DFT results

ilmenite-type CaSnO3, bismuth replacing tin, site fraction 1/8; DFT (r2SCAN); cell parameter a 5.547 Å; unit-cell edge length c 15.29 Å; avg. dopant–NN distance (6 neighbors) 2.240 Å; relative variation of the volume per atom 1.601 %
W-Al compound WAl in Fd-3m; DFT (r2SCAN); cell parameter a 6.222 Å; ρ_calc 11.63 g/cm^3; average nearest-neighbor distance 2.694 Å; separation of the closest pair of atoms 2.694 Å
CeNiSb2 in P4/nmm; DFT (r2SCAN); cell parameter a 4.372 Å; unit-cell edge length c 9.579 Å
Mo3Ge4Si2 in C2/m; DFT (r2SCAN); cell parameter a 8.701 Å; lattice constant b 3.278 Å; unit-cell edge length c 9.860 Å
CmCl3 in P63/m; DFT-PBEsol; cell parameter a 7.339 Å; unit-cell edge length c 4.121 Å; ρ_calc 6.106 g/cm^3; average nearest-neighbor distance 2.826 Å; separation of the closest pair of atoms 2.826 Å
hafnium titanium carbide Hf4TiC5, (100) slab, roughly 7 Å in thickness, corresponding to a {310} face of the cubic parent; DFT-PBEsol; cell parameter a 4.558 Å; lattice constant b 7.195 Å; average nearest-neighbor distance 2.149 Å; height difference Δz between the highest and lowest atoms 6.474 Å
Hf-Pt-Al compound Hf6PtAl2 in P-62m; DFT (r2SCAN); cell parameter a 7.917 Å; unit-cell edge length c 3.339 Å [expt.: a = 7.905, c = 3.344 Å (polycrystal, X-ray powder diffraction)]
CoAuIn in P3m1; DFT-PBEsol; cell parameter a 4.434 Å; unit-cell edge length c 5.563 Å; ρ_calc 13.00 g/cm^3; average nearest-neighbor distance 2.666 Å; separation of the closest pair of atoms 2.645 Å
Ga2Al5As4Sb3 in R3m; DFT (r2SCAN); cell parameter a 4.165 Å; unit-cell edge length c 71.39 Å
IrPt4Ni7 in P-3m1, Pd substituting for Ni (site 1 of 4), 14.3% Pd; DFT-PBEsol; cell parameter a 2.662 Å; unit-cell edge length c 25.14 Å; avg. dopant–NN distance (12 neighbors) 2.735 Å; relative variation of the volume per atom 2.477 %
Mn-Fe-Ni compound MnFe2Ni3 in P4/mmm; DFT-PBEsol; cell parameter a 2.450 Å; unit-cell edge length c 21.31 Å
Sc-Ni compound ScNi5 in P6/mmm, aluminum replacing nickel (6-fold site), dopant: Al, 10%; DFT (r2SCAN); cell parameter a 4.772 Å; unit-cell edge length c 3.894 Å; avg. dopant–NN distance (6 neighbors) 2.393 Å; relative variation of the volume per atom 2.343 %
scandium indium aluminum nitride Sc2InAl2N5 in I4mm; DFT (r2SCAN); cell parameter a 3.121 Å; unit-cell edge length c 21.80 Å
RbSbS2 in P-1; hybrid DFT (HSE06); cell parameter a 6.661 Å; lattice constant b 6.669 Å; unit-cell edge length c 12.08 Å [expt.: a = 6.473, b = 6.473 Å (experimental cell quoted from the ICSD, on the paper's own axes)]
thallium vanadium selenide Tl3VSe4 in I-43m, tellurium replacing selenium, site fraction 1/16; DFT (r2SCAN); cell parameter a 7.854 Å; average nearest-neighbor distance at the doped site 2.517 Å; relative variation of the volume per atom 1.165 %
Ca-La-Zn compound CaLa2Zn3 in P4/mmm; DFT (r2SCAN); cell parameter a 3.737 Å; unit-cell edge length c 11.15 Å